GGA-PBEsol gives MnNiB2P2 (Pm) a density of states within about 0.2 eV of the Fermi level of 0.397 states/eV per atom, a spin polarisation near the Fermi level of -7.54 % and a largest spin moment on one atom of 1.512 μB. GGA-PBEsol gives Ti8Si5Ge3 (No. 10) (biaxially strained by +4.5% in the (001) plane, cell otherwise fixed) a mean distance to the nearest neighbour of 2.659 Å, a shortest distance from Ti to its first shell of neighbours of 2.630 Å and a longest distance from Ti to its first shell of neighbours of 3.099 Å. r²SCAN predicts that ScCu4Al8 (No. 139) has a density of states within about 0.4 eV of the Fermi level of 0.257 states/eV per atom. In the lab, LuTaO4 (phase not stated) at ambient pressure shows a density of 9.75 g/cm³. GGA-PBE predicts that LuTaO4 (P-4m2) (at 9 GPa) has a lattice constant a of 3.524 Å, a lattice constant c of 5.203 Å, a density of 10.79 g/cm³, a mean distance to the nearest neighbour of 2.071 Å, a shortest distance from Lu to its first shell of neighbours of 2.125 Å and a longest distance from Lu to its first shell of neighbours of 2.125 Å. When HfC (B1 NaCl, Fm-3m) is measured, the shear modulus is 195 GPa (298 K). When HfC (Fm-3m) is measured, the Young's modulus is 461 GPa (room-temperature experiment of Brown et al. 1966). GGA-PBEsol predicts that zinc-blende HfC has a shear modulus (Hill average) of 21.52 GPa, a Young's modulus (Hill average) of 61.89 GPa, an elastic constant C11 of 172.2 GPa, an elastic constant C12 of 164.4 GPa and an elastic constant C44 of 54.49 GPa. r²SCAN predicts that Ga3Al2Sb2As3 (R3m) (remark: doubtful: it includes the strain energy of another functional's geometry) has a formation energy of -0.33 eV per atom. GGA-PBEsol gives Cd7HgTe8 (Cm) a lattice constant a of 15.05 Å, a lattice constant b of 9.174 Å, a lattice constant c of 7.944 Å, a density of 6.080 g/cm³, a mean distance to the nearest neighbour of 2.811 Å and a β of the conventional cell of 90.00 °. GGA-PBE predicts that Cs2LiInBr6 (No. 225) (remark: without LO-TO splitting) has a highest zone-center phonon of 182 cm⁻¹.